DFT results

Within r2SCAN+D3(BJ), a sheet of Sb2Se2Te (space group R3m) (layer number N = 1) is found to have a cleavage energy of 0.35 J/m2.
Within r2SCAN+D3(BJ), a sheet of HfSSe (space group Cm) (2L) (remark: doubtful) is found to have an electron affinity of 5.02 eV.
TiSiGe (space group F222) was studied in vdW-DF-cx, where its density of states within about 0.2 eV of the Fermi level equals 0.369 states/eV per atom.
A sheet of Al5InTe3Se3 was studied in r²SCAN, where its mean distance to the nearest neighbour equals 2.536 Å, its height between the outermost atoms equals 5.233 Å, its lattice constant a equals 3.973 Å, its lattice constant b equals 20.62 Å, its mean distance from In to its 4 nearest neighbours equals 2.666 Å and its mean distance from Al to its 4 nearest neighbours equals 2.588 Å.
Within PBE, a hafnium substitutional on tantalum (HfTa) (site 2 of 2) in Ta2Nb4C3 (space group Cm) (1 in every 6 substituted) (remark: doubtful: it includes the strain energy of another functional's geometry) is found to have a substitution energy of 0.07 eV.
A (10-10) film of MnPdGe (thickness t ≈ 10 Å) was studied in PBEsol, where its theoretical band gap equals 0.00 eV.
Within MACE-MPA-0+D3(BJ) (machine-learned potential), the Al3N2P(100) surface (space group Imm2) (5.0 Å thick film) is found to have a surface energy of 1.77 J/m2.
Ge9Si11P (space group Cm) (closely spaced impurity pair) was studied in PBEsol (remark: doubtful), where its interaction energy of the pair (negative for attraction) equals 0.263 eV.
the ordered Sn0.5Si2Ge1.5C(010) surface (space group Cm) (7.3 Å thick film) was studied in r²SCAN (remark: doubtful: it includes the strain energy of another functional's geometry), where its surface energy equals 1.23 J/m2.
the PtNiCu2(010) surface (space group Cm) (7.9 Å thick film) was studied in PBEsol, where its net moment equals 0.16 μB/atom.
Within PET-OMat-S (machine-learned potential), a carbon substitutional on nitrogen (CN) (next to 3 Ge) in Hf3Ge3N8 (space group R3) (1 in every 16 substituted) is found to have a substitution energy of 1.88 eV.
Within PBE, O substituting for N in Ti3CN2 (space group P-3m1) (1 in 8) is found to have a substitution energy of -1.72 eV.
Within optB86b-vdW, In substituting for Si (site 1 of 4) in GeSi4C4Sn (space group Cm) (1 in 12) (remark: doubtful) is found to have a density of states within about 0.4 eV of the Fermi level of 0.049 states/eV per atom.
ilmenite-type MgTiO3 was studied in PBEsol, where its lattice constant a equals 5.050 Å, its lattice constant c equals 13.85 Å, its density equals 3.913 g/cm³, its mean distance to the nearest neighbour equals 1.901 Å and its mean distance from Ti to its 6 nearest neighbours equals 1.980 Å. Experimentally, it has a = 5.054, c = 13.905 Å (geikielite, powder, 298 K, after cooling from 890 C, X-ray diffraction) and a density of 3.85 g/cm³.
Within r²SCAN, a neutral Ge-on-W antisite (next to 2 Ge and 8 Si) in W3MoGeSi7 (space group I4mm) (24-atom cell, from the pure elements) (remark: doubtful: it includes the strain energy of another functional's geometry) is found to have a defect formation energy of 5.71 eV.
A neutral gallium-on-phosphorus antisite defect (GaP) in K2NaGaP2 (space group C2/c) (calculated in a cell of 24 atoms) was studied in PBEsol, where its theoretical widest gap near the Fermi level equals 0.551 eV and its theoretical gap between filled and empty levels equals 0.198 eV.
An arsenic substitutional on sulfur (AsS) (site 1 of 5) in a sheet of ordered Hf0.4Zr0.6S2 (doped with 10% arsenic) was studied in PBE, where its work function equals 6.04 eV.
the VNbO4(100) surface (space group Imm2) (4.0 Å thick film) was studied in PET-OMat-S (machine-learned potential), where its surface energy equals 0.35 J/m2.
HfTa2Mo2C5 (space group C2/m) was studied in PBE, where its lattice constant a equals 10.55 Å, its lattice constant b equals 3.142 Å, its lattice constant c equals 7.737 Å, its density equals 11.80 g/cm³, its mean distance to the nearest neighbour equals 2.178 Å and its β of the conventional cell equals 119.6 °.
orthorhombic CaCl2 (space group Pnnm) was studied in HSE06@PBE, where its theoretical band gap equals 7.15 eV. As measured, it has a band gap of 10.5 eV (single crystal, XPS and quantum yield).
A sheet of WTeS (space group C2/m) (2 layers) was studied in HSE06@PBE, where its ionization energy equals 4.81 eV.
Within HSE06@PBE, a sheet of ordered GaTe0.5Se0.5 (space group R3m) (3L) is found to have a theoretical band gap of 1.27 eV. In the lab, GaTe0.5Se0.5 (alloy, monoclinic, C2/m) shows a band gap of 1.8 eV (nanostructure, photoluminescence).
A (001) film of LaSe (about 9 Å thick, with Lu for the outermost La) was studied in PBE, where its work function equals 3.11 eV.
Within SevenNet-0 (machine-learned potential), ordered Mg0.6Zn0.4O (space group C2/m) is found to have a shear modulus (Hill average) of 76.66 GPa, a Young's modulus (Hill average) of 197.3 GPa, a Poisson's ratio (Hill average) of 0.287, a longitudinal speed of sound in a polycrystal of 7.323 km/s, a transverse speed of sound in a polycrystal of 4.003 km/s and an elastic Debye temperature of 620.1 K.
Within PET-MAD-S 1.6 (machine-learned potential), ordered MgSn0.25Ge0.25Si0.5N2 (space group P1) is found to have a shear modulus (Hill average) of 91.80 GPa, a Young's modulus (Hill average) of 230.3 GPa, a highest zone-centre vibration of the computed cell of 858.6 cm⁻¹ and an energy of mixing from Mg2GeSiN4 and Mg2SnSiN4 in the Pc structure of 1.642 meV/atom.
Within PBE+D3(BJ), a neutral Ga interstitial in InGa3As2Sb2 (space group Pm) (32-atom cell, from the pure elements) (remark: doubtful: it includes the strain energy of another functional's geometry) is found to have a defect formation energy of 1.01 eV.
Within PBE, L10 NiPt (space group P4/mmm) is found to have an energy of formation of -0.10 eV/atom. In the lab, Pt0.5Ni0.5 (alloy, Fm-3m) shows a formation enthalpy of -9.264 kJ/mol, or -0.09601 eV/atom (298 K, solid solution, from solid Pt and Ni).
Within PBE0@PBE, Na2Li2B2O5 (space group P1) is found to have a theoretical band gap of 6.54 eV.
Within SevenNet-0 (machine-learned potential), a neutral gallium-on-antimony antisite defect (GaSb) (site 5 of 5) in ordered In0.2Ga0.8Sb (space group Cm) (30-atom host supercell, chemical potentials taken from the elemental phases) is found to have a defect formation energy of 0.66 eV.
Within LDA, the (001) surface of β-Sn (space group I41/amd) (6.3 Å film) (remark: doubtful) is found to have a work function of 4.33 eV. Measurements on Sn (I41/amd) find a work function of 4.38 eV (clean surface in vacuum).
Within MACE-MPA-0+D3(BJ) (machine-learned potential), the (100) surface of Cd4HgTe5 (space group Imm2) (9.4 Å film) is found to have a surface energy of 0.31 J/m2.
Within PBEsol, CuGaAl (space group F-43m) (remark: without LO-TO splitting) is found to have a top optical phonon of 265 cm-1.